DFT results

DFT (LDA) predicts that Mg2HgPAs (space group P3m1) has a volume of 20.2 Å^3/atom.
DFT (PBE) gives TiTaNbCo9 (space group Amm2) (+1% uniaxial strain along [100]) a volume of 11.9 Å^3/atom.
MACE-MPA-0 (machine-learned potential) predicts that tetragonal strontium stannate (space group I4/mcm, tetragonal) has a volume of 13.7 Å^3/atom. In experiments on SrSnO3 (Pnma), the volume is 13.07 Å³/atom (diffraction).
DFT (r2SCAN) gives fcc ruthenium a volume of 13.6 Å^3/atom. In the lab, Ru (P63/mmc) shows a volume of 13.55 Å³/atom (diffraction).
SevenNet-l3i5 (machine-learned potential) gives LuAl3O6 (space group R3) (+0.75% biaxial strain in the (11-20) plane) a volume of 9.8 Å^3/atom.
rigid-ion Morse (force field) gives GeSiO4 (space group C2) (-3.6% biaxial strain in the (001) plane) a volume of 16.1 Å^3/atom.
SevenNet-l3i5 (machine-learned potential) gives delafossite AuAlO2 (space group R-3m, rhombohedral) (at 6 GPa) a volume of 10.8 Å^3/atom.
MACE-MPA-0+D3(BJ) (machine-learned potential) predicts that potassium hexabromoselenate (space group Fm-3m, cubic) (under uniaxial strain of -2% in the [111] direction) has a volume of 31.9 Å^3/atom. In the lab, unstrained K2SeBr6 (Fm-3m) shows a volume of 30.91 Å³/atom (diffraction).
DFT (PBE) predicts that TiVC2 (space group R-3m, rhombohedral) has a volume of 9.6 Å^3/atom.
MACE-MPA-0+D3(BJ) (machine-learned potential) gives PbBi2ZrO6 (space group R3, rhombohedral) a volume of 16.0 Å^3/atom.
PET-OMat-S (machine-learned potential) gives ordered Sn0.2Si0.8 (space group C2/m, monoclinic) a volume of 23.0 Å^3/atom.
DFT (LDA) gives ordered Sn0.5Ge0.25Si0.25 (space group C2/m, monoclinic) ((100) in-plane biaxial strain of +3%) a volume of 27.4 Å^3/atom.
PET-MAD-S 1.6 (machine-learned potential) predicts that V6AlSiC4 (space group P-6m2, hexagonal) has a volume of 10.7 Å^3/atom.
AM05 gives Co3Cu2 (space group C2/m) (+1.6% biaxial strain in the (100) plane) a volume of 10.8 Å^3/atom.
SCAN gives 2H-SiC (space group P63mc) a volume of 10.4 Å^3/atom. When it is measured, the volume is 10.34 Å³/atom (diffraction).
DFT (PBEsol) gives CoPd3Cu2Sn6 (space group P-3m1, trigonal) (under uniaxial strain of -2% in the [0001] direction) a volume of 18.5 Å^3/atom.
GFN1-xTB (tight binding) gives Ga6As5Sb (space group Cm, monoclinic) a volume of 24.9 Å^3/atom.
DFT (PBE) predicts that pre-perovskite lead titanate ((001) in-plane biaxial strain of +1.5%) has a volume of 15.6 Å^3/atom. In the lab, unstrained PbTiO3 (I4/m) shows a volume of 14.65 Å³/atom (293 K, diffraction).
DFT (PBEsol) gives Cs2HgPBr6 (space group P4/mmm, tetragonal) a volume of 32.0 Å^3/atom.
DFT (PBE) gives ScAlO3 (space group C2/m) a volume of 11.5 Å^3/atom. As measured, ScAlO3 (Pnma) has a volume of 9.30 Å³/atom (293 K, diffraction).
DFT (PBEsol) predicts that Ni2In-type Cu2In (at 7.5 GPa) has a volume of 13.9 Å^3/atom.
r2SCAN+D3(BJ) predicts that Hg2Mg4Se3Te3 (space group P3m1) has a volume of 30.1 Å^3/atom.
PET-OMAD-S (machine-learned potential) gives ordered Sn0.5Ge0.5 (space group I-4m2, tetragonal) ((110) in-plane biaxial strain of +1%) a volume of 22.8 Å^3/atom.
PBE+D3(BJ) predicts that NbReS2Se2 (space group P3m1, trigonal) has a volume of 18.9 Å^3/atom.
PET-MAD-S 1.6 (machine-learned potential) gives rock-salt TiN (space group Fm-3m) (+2% biaxial strain in the (001) plane) a volume of 9.8 Å^3/atom. In the lab, unstrained TiN (Fm-3m) shows a volume of 9.51 Å³/atom (diffraction).
DFT (PBE) predicts that PdSnSe (space group P213) has a volume of 21.6 Å^3/atom.
rigid-ion Morse (force field) predicts that alpha-lithium oxide ((111) in-plane biaxial strain of -2%) has a volume of 8.0 Å^3/atom. As measured, unstrained Li2O (Fm-3m) has a volume of 8.18 Å³/atom (diffraction).
rigid-ion Morse (force field) gives Ba2SrZr2SnO9 (space group P3m1, trigonal) a volume of 14.4 Å^3/atom.
DFT (PBEsol) gives Sc2PbHfO6 (space group R-3, rhombohedral) (at 3 GPa) a volume of 13.8 Å^3/atom.
DFT (PBEsol) predicts that strontium titanate (space group P4mm, tetragonal) (at 5 GPa) has a volume of 11.5 Å^3/atom. Experiment gives SrTiO3 (Pm-3m) at ambient pressure a volume of 11.91 Å³/atom (diffraction).
DFT (PBEsol) gives SrTi2SnO6 (space group Fm-3m, cubic) a volume of 11.8 Å^3/atom.
DFT (LDA) gives ordered Ge0.5Si1.5C3 (space group R3m, rhombohedral) a volume of 9.6 Å^3/atom.